Task: estimate the DFT-PBEsol result for monoclinic Sc6IrCo5 (#12).
Answer: lattice parameter a 4.383 angstrom, b-axis length 13.13 angstrom and c-axis length 6.188 angstrom

Task: estimate the DFT-r2SCAN result for a nickel substitutional on gold in orthorhombic Y5Ru2Au (#69) (on 1 of 4 sublattice sites).
Answer: lattice parameter a 10.63 angstrom, b-axis length 10.68 angstrom, c-axis length 13.58 angstrom, ⟨dNN⟩ (dopant site, 10-fold coordination) 3.203 angstrom and relative variation of the volume per atom -0.712 %

Task: estimate the DFT-r2SCAN result for a nitrogen substitutional on carbon (next to 4 Sn) in orthorhombic GeSiCSn (#25) (on 1 of 8 sublattice sites).
Answer: lattice parameter a 3.669 angstrom, b-axis length 3.776 angstrom, c-axis length 10.65 angstrom, ⟨dNN⟩ (dopant site, 4-fold coordination) 2.233 angstrom and relative variation of the volume per atom 0.206 %

Q: What does DFT-r2SCAN give for tetragonal Y2Pt4Al3Ge (#115)?
A: The lattice parameter a is 4.162 angstrom and the c-axis length is 10.49 angstrom.

Task: estimate the DFT-r2SCAN result for C substituting for N (next to 1 Zr) in Ba2ZrTiN4 (P4mm) (1 in 16).
Answer: lattice parameter a 4.064 angstrom, c-axis length 8.376 angstrom, mean distance between the dopant and the closest atom 2.162 angstrom and relative variation of the volume per atom 1.011 %

Task: estimate the r²SCAN+rVV10 result for Ga substituting for Ge (site 1 of 3) in Sn2Ge3Te5 (R3m) (16.7% Ga).
Answer: lattice parameter a 4.262 angstrom, c-axis length 54.58 angstrom, ⟨dNN⟩ (dopant site, 6-fold coordination) 3.029 angstrom and relative variation of the volume per atom -1.547 %

Task: estimate the DFT-PBEsol result for monoclinic HfNbCrN3 (#12) (remark: not the ground state).
Answer: lattice parameter a 5.362 angstrom, b-axis length 9.135 angstrom, c-axis length 5.331 angstrom, D_calc 9.859 g/cm³, nearest-neighbor distance averaged over all atoms 2.117 angstrom and angle between the a and c axes of the conventional cell 109.5 °

Q: What does DFT-r2SCAN give for a phosphorus substitutional on oxygen (3-fold site) in cubic Bi12SnO20 (#197) (on 1 of 20 sublattice sites)?
A: The lattice parameter a is 10.42 angstrom, the ⟨dNN⟩ (dopant site, 3-fold coordination) is 2.726 angstrom and the relative variation of the volume per atom is 4.294 %.

Task: estimate the DFT-r2SCAN result for a zinc substitutional on gallium (site 1 of 5) in monoclinic In2Ga5P7 (#8) (on 1 of 10 sublattice sites).
Answer: lattice parameter a 13.08 angstrom, b-axis length 3.906 angstrom, c-axis length 11.93 angstrom, ⟨dNN⟩ (dopant site, 4-fold coordination) 2.367 angstrom and relative variation of the volume per atom -0.272 %

Task: estimate the DFT-r2SCAN result for Ta substituting for Pd in B2 PdAl (Pm-3m) (1 in 16).
Answer: lattice parameter a 3.064 angstrom, ⟨dNN⟩ (dopant site, 8-fold coordination) 2.695 angstrom and relative variation of the volume per atom 1.190 %

Task: estimate the DFT-r2SCAN result for a germanium substitutional on arsenic (site 2 of 2) in rhombohedral In7P3As4 (#146) (on 1 of 8 sublattice sites).
Answer: lattice parameter a 11.26 angstrom, c-axis length 10.44 angstrom, ⟨dNN⟩ (dopant site, 4-fold coordination) 2.599 angstrom and relative variation of the volume per atom 0.102 %

Q: What does DFT-r2SCAN give for W substituting for Al in delafossite CuAlO2 (R-3m) (1 in 13)?
A: The lattice parameter a is 2.879 angstrom, the c-axis length is 16.94 angstrom, the ⟨dNN⟩ (dopant site, 6-fold coordination) is 2.084 angstrom and the relative variation of the volume per atom is 2.397 %.

Task: estimate the DFT-r2SCAN result for trigonal Sc7Hf2 (#162).
Answer: lattice parameter a 5.600 angstrom and c-axis length 8.014 angstrom

Task: estimate the DFT-r2SCAN result for 1T-platinum ditelluride.
Answer: lattice parameter a 4.047 angstrom and c-axis length 5.517 angstrom
When it is measured, a = 4.026, c = 5.221 Å (Cd(OH)2 type, 293 K, X-ray powder diffraction).

Q: What does DFT-HSE06 give for Sr2CrN3 (P-1)?
A: The lattice parameter a is 5.722 angstrom, the b-axis length is 5.937 angstrom, the c-axis length is 6.624 angstrom, the D_calc is 4.825 g/cm³, the nearest-neighbor distance averaged over all atoms is 2.029 angstrom and the minimum nearest-neighbour distance is 1.681 angstrom.
As measured, it has a = 5.718, b = 5.954, c = 6.659 Å (single crystal, 173 K, single-crystal X-ray diffraction, on the paper's own axes).

Q: What does DFT-PBEsol give for tetragonal Fe4Pt2Pd (#107)?
A: The lattice parameter a is 2.784 angstrom, the c-axis length is 23.23 angstrom, the D_calc is 13.28 g/cm³, the nearest-neighbor distance averaged over all atoms is 2.523 angstrom and the average distance d_avg from Pd to the 13 nearest atoms is 2.746 angstrom.

Q: What does DFT-r2SCAN give for TiNb2Ga4 (I4/mmm)?
A: The lattice parameter a is 6.488 angstrom, the c-axis length is 5.534 angstrom, the D_calc is 7.308 g/cm³, the nearest-neighbor distance averaged over all atoms is 2.658 angstrom and the minimum nearest-neighbour distance is 2.608 angstrom.

Task: estimate the DFT-r2SCAN result for a strontium substitutional on calcium in rhombohedral CaPdCuZn (#160) (on 1 of 8 sublattice sites).
Answer: lattice parameter a 4.295 angstrom, c-axis length 14.84 angstrom, ⟨dNN⟩ (dopant site, 14-fold coordination) 3.330 angstrom and relative variation of the volume per atom 1.396 %

Q: What does DFT-r2SCAN give for Ta substituting for Nb in Ti4Nb4Rh (I4/mmm) (1 in 12)?
A: The lattice parameter a is 9.727 angstrom, the c-axis length is 3.203 angstrom, the ⟨dNN⟩ (dopant site, 8-fold coordination) is 2.804 angstrom and the relative variation of the volume per atom is 0.028 %.

Task: estimate the DFT-r2SCAN result for orthorhombic La2GeS5 (#55).
Answer: lattice parameter a 8.014 angstrom, b-axis length 11.08 angstrom and c-axis length 3.937 angstrom

Task: estimate the DFT-r2SCAN result for a silicon substitutional on bismuth in cubic Ti3Bi (#223) (on 1 of 8 sublattice sites).
Answer: lattice parameter a 5.261 angstrom, ⟨dNN⟩ (dopant site, 12-fold coordination) 2.756 angstrom and relative variation of the volume per atom -1.675 %

Q: What does DFT-HSE06 give for substitutional iron (6-fold site) in α-elemental boron (#166) (on 1 of 48 sublattice sites)?
A: The lattice parameter a is 4.828 angstrom, the c-axis length is 12.72 angstrom, the ⟨dNN⟩ (dopant site, 6-fold coordination) is 2.040 angstrom and the relative variation of the volume per atom is 0.665 %.

Q: What does DFT-r2SCAN give for Sr substituting for Rb in RbCuC2 (P42/mmc) (1 in 8)?
A: The lattice parameter a is 4.875 angstrom, the c-axis length is 8.053 angstrom, the ⟨dNN⟩ (dopant site, 8-fold coordination) is 2.908 angstrom and the relative variation of the volume per atom is -4.039 %.

Q: What does DFT-r2SCAN give for hexagonal Nb2Mn3Pd (#194)?
A: The lattice parameter a is 4.764 angstrom and the c-axis length is 8.330 angstrom.

Task: estimate the r²SCAN+D3(BJ) result for trigonal In8TeS2Se5 (#156).
Answer: lattice parameter a 4.023 angstrom and c-axis length 33.78 angstrom

Q: What does HSE06+D3 give for monoclinic SiSTe (#14)?
A: The lattice parameter a is 7.606 angstrom, the b-axis length is 7.800 angstrom, the c-axis length is 6.711 angstrom, the D_calc is 3.414 g/cm³, the nearest-neighbor distance averaged over all atoms is 2.255 angstrom and the angle between the a and c axes of the conventional cell is 113.4 °.

Task: estimate the r²SCAN+D3(BJ) result for a lead substitutional on bismuth in rhombohedral Pt2BiSe3 (#166) (on 1 of 4 sublattice sites).
Answer: lattice parameter a 7.426 angstrom, c-axis length 17.18 angstrom, ⟨dNN⟩ (dopant site, 3-fold coordination) 2.917 angstrom and relative variation of the volume per atom -0.350 %

Task: estimate the r²SCAN+rVV10 result for monoclinic NbSnTe3Se (#6).
Answer: lattice parameter a 6.486 angstrom, b-axis length 3.796 angstrom, c-axis length 7.285 angstrom, D_calc 6.239 g/cm³, nearest-neighbor distance averaged over all atoms 2.744 angstrom and average Te nearest-neighbor distance 2.831 angstrom

Q: What does DFT-r2SCAN give for TaSi2C3 (Cm)?
A: The lattice parameter a is 12.03 angstrom, the b-axis length is 3.177 angstrom and the c-axis length is 7.660 angstrom.

Task: estimate the DFT-r2SCAN result for tetragonal Ti4WRu3 (#123).
Answer: lattice parameter a 3.074 angstrom and c-axis length 12.52 angstrom

Q: What does DFT-r2SCAN give for monoclinic Y3Sc2 (#15)?
A: The lattice parameter a is 11.56 angstrom, the b-axis length is 6.103 angstrom, the c-axis length is 8.980 angstrom, the D_calc is 3.978 g/cm³, the nearest-neighbor distance averaged over all atoms is 3.367 angstrom and the angle between the a and c axes of the conventional cell is 109.9 °.

Task: estimate the DFT-r2SCAN result for tetragonal Hf5PtZn4 (#123).
Answer: lattice parameter a 3.314 angstrom, c-axis length 16.16 angstrom, D_calc 12.62 g/cm³, nearest-neighbor distance averaged over all atoms 2.839 angstrom and minimum nearest-neighbour distance 2.830 angstrom